Formula & Symmetry & Case & Theory & Remark & Result & measured \\
\hline
rock-salt ZrN & - & - & optB88-vdW & - & calculated energy gap 0.00 eV & band gap = 0 eV (NaCl type, a metal, no gap) \\
cubic Cs2NiAuF6 & No. 225 & - & GGA-PBEsol & doubtful: it includes the strain energy of another functional's geometry & formation energy -2.10 eV atom⁻¹ & - \\
CaCl2-type CaBr2 & - & - & HSE06@PBE & - & calculated lowest direct band-gap energy E_dir 5.967 eV & - \\
monoclinic HgBe3S4 & No. 6 & at 4.5 GPa & GGA-PBEsol & - & m_e* 0.43 mₑ & - \\
tetragonal PbHg3SeTe3 & No. 123 & - & MACE-MPA-0 (machine-learned potential) & without LO-TO splitting & ω_max(Γ) 104 cm⁻¹ & - \\
hexagonal MoP & No. 187 & -1.6% [0001] uniaxial strain & LDA (VWN) & - & calculated energy gap 0.00 eV & unstrained MoP (P-6m2): band gap = 0 eV (a metal, no gap) \\
tetragonal TaO2F & No. 131 & at 3 GPa & PET-MAD-S 1.6 (machine-learned potential) & - & atomic volume 14.7 Å^3/atom & - \\
HgClI & P-4m2 & +1.5% shear strain between [100] and [001] & GW (G0W0@PBE) & - & calculated energy gap 1.48 eV & - \\
monoclinic WGeSi2O8 & No. 6 & - & GGA-PBE & - & a 4.472 angstrom; lattice parameter b 2.749 angstrom; cell parameter along the c axis 9.045 angstrom; density 6.581 g cm⁻³; mean nearest-neighbor separation 1.833 angstrom; lattice angle β of the conventional cell 91.40 deg & - \\
VS2 & - & free-standing 2D crystal, +2.4% in-plane biaxial strain & GGA-PBEsol & - & mean nearest-neighbor separation 2.348 angstrom; geometric thickness (center to center of the outermost atoms) 2.895 angstrom; minimum first-shell distance around V 2.348 angstrom; d_max from V to its first coordination shell 2.348 angstrom & - \\
InNi3 & I4/mmm & - & r²SCAN & doubtful: it includes the strain energy of another functional's geometry & formation energy -0.03 eV atom⁻¹ & InNi3 (P63/mmc): formation enthalpy = -46.93 kJ/mol (298.15 K, experimental value quoted from Schmid) \\
SrCaTi2O6 & I-42m & +3% shear strain between [100] and [001] & MACE-MPA-0 (machine-learned potential) & - & strain energy per atom 0.472 meV/atom; shearing stress 2.745 GPa & - \\
CSi7 & Amm2 & +0.5% uniaxial strain along [010] & PET-OMat-S (machine-learned potential) & - & atomic volume 17.6 Å^3/atom & - \\
cubic Cs3Sb & Fm-3m & - & GGA-PBE & - & hole effective mass (harmonic mean over directions) 0.763 mₑ & - \\
hexagonal LiBeSb & No. 194 & - & r2SCAN+D3(BJ) & - & calculated lowest direct band-gap energy E_dir 1.855 eV & - \\
β-Sn & I41/amd & -2.4% uniaxial strain along [110], other dimensions held & GGA-PBEsol & without LO-TO splitting & ω_max(Γ) 139 cm⁻¹ & unstrained Sn (beta-Sn, body-centred tetragonal, I41/amd): highest zone-centre phonon = 125.1 cm⁻¹ (300 K, Raman scattering) \\
FeNi5 & P-3m1 & +1.2% uniaxial strain along [0001] & EAM (force field) & - & strain energy per atom 1.413 meV/atom; uniaxial stress (tension positive) 3.390 GPa & - \\
orthorhombic TaHf2WO8 & No. 35 & - & SevenNet-l3i5 (machine-learned potential) & - & lowest optical-branch frequency at the BZ center (negative for an imaginary mode) 65.62 cm⁻¹ & - \\
tetragonal Co2GaAl & No. 123 & +1% [110] uniaxial strain & GGA-PBE & without LO-TO splitting & ω_max(Γ) 349 cm⁻¹ & - \\
Mo4S3Se5 & P3m1 & +1.6% biaxial strain in the (0001) plane & PBE+D3(BJ) & - & ε_⊥ (normal to the (0001) plane) -0.611 % & - \\
tetragonal NbP & No. 109 & - & GGA-PBE & doubtful: it includes the strain energy of another functional's geometry & formation energy -1.05 eV atom⁻¹ & - \\
tetragonal PbCaTi2O6 & No. 123 & at 1.5 GPa & r2SCAN+rVV10 & - & calculated lowest direct band-gap energy E_dir 2.510 eV & - \\
SnSb2Te4 & - & free-standing 2D crystal, +1.5% in-plane biaxial strain & HSE06@PBE & - & E_vac − E_VBM 5.00 eV & - \\
monoclinic LiGaCl4 & No. 12 & -3% [010] uniaxial strain & HSE06@PBE & - & calculated lowest direct band-gap energy E_dir 4.561 eV & - \\
rhombohedral Bi2Sb2Se3Te3 & No. 160 & (0001) plane strained biaxially by +2% & MACE-MPA-0+D3(BJ) (machine-learned potential) & - & strain energy per atom 4.340 meV/atom; direction-averaged in-plane stress σ_ip (positive for tension) 1.129 GPa & - \\
trigonal Ga4AlBN6 & No. 156 & - & r²SCAN & - & m_e* 0.27 mₑ & - \\
rhombohedral IrCo3Si4 & No. 146 & (0001) plane strained biaxially by -1% & GFN1-xTB (tight binding) & without LO-TO splitting & ω_max(Γ) 400 cm⁻¹ & - \\
tetragonal Pb2GaNbO6 & No. 123 & - & PBE0@PBE & - & calculated lowest direct band-gap energy E_dir 3.352 eV & - \\
tetragonal YbZrWO6 & No. 99 & - & GGA-PBEsol & doubtful & mean nearest-neighbor separation 1.999 angstrom & - \\
Zr4WC5 & R-3m & - & r2SCAN+rVV10 & doubtful: it includes the strain energy of another functional's geometry & formation energy -0.85 eV atom⁻¹ & - \\
hexagonal La3AgSnS7 & No. 173 & - & r²SCAN & - & atomic volume 23.9 Å^3/atom & - \\
MoSeTe & P-6m2 & - & DFT-LDA & doubtful & hole effective mass (harmonic mean over directions) 0.949 mₑ & - \\